Computed values

Crystal	Symmetry	Theory	Formation energy [eV/atom]	experiment
α-NaNH2	Fddd	r²SCAN	-0.41	formation enthalpy -124 kJ/mol (at 298 K, from a table of selected values)
monoclinic CeVO₃	P2₁/c	r²SCAN+U	-3.25	-